Computed values

formula; symmetry; system; method; average volume per atom [Å³ per atom]; lab value
Lu2GeI2; R-3m, no. 166; -; r2SCAN; 32.0; -
Mg5O2(AsO4)2; P-1, no. 2; nonmagnetic calculation; r2SCAN+U; 12.0; -
Y6Al3O; Cmc21, no. 36; -; r2SCAN; 25.6; -
CaVO2; R-3m, no. 166; -; r2SCAN; 11.5; -
VSiO4; I41/amd; -; r2SCAN; 9.5; -
monoclinic perovskite BiMnO3; C2/c, no. 15; -; r2SCAN; 12.2; -
Cs2PaF6; Cmcm, no. 63; -; r2SCAN; 20.1; -
YCr2AsO8; Cm, no. 8; -; r2SCAN+U; 13.5; -
Sr5As3Cl; P63/mcm, no. 193; -; r2SCAN+rVV10; 28.6; -
Y3CuO; Cmcm, no. 63; -; r2SCAN; 20.4; -
AlHf3N4; Pm-3m, no. 221; -; r2SCAN; 11.2; -
La5SiTe4; I4/m, no. 87; -; r2SCAN+rVV10; 33.2; -
CsPd2Sb; Pmmn; -; r2SCAN+rVV10; 28.8; -
Zr6ZnBi2; P-62m, no. 189; -; r2SCAN; 22.8; -
LaZn3As3; Pnma, no. 62; -; r2SCAN; 21.3; volume 21.41 Å³/atom (296 K, diffraction)
pyrochlore Lu2Sn2O7; -; -; r2SCANh; 12.3; -
NaAu3O4; Pm-3n; -; r2SCANh; 12.9; -
MgCdSe2; Pna21; -; r2SCAN+rVV10; 27.1; -
Sr3Pd4As4; Immm, no. 71; -; r2SCAN; 21.8; -
BaZn2O3; Immm, no. 71; -; r2SCAN; 13.4; -
RbSc(SeO3)2; R-3m; -; r2SCAN; 16.6; RbSc(SeO3)2 (P63mc): volume 16.57 Å³/atom (298 K, diffraction)
Cs2ZnSnTe4; I-42m, no. 121; -; r2SCAN+rVV10; 37.5; -
Fe2Pd5; C2/c, no. 15; -; r2SCAN; 14.4; -
Sr2P; Fd-3m, no. 227; -; r2SCAN; 42.2; -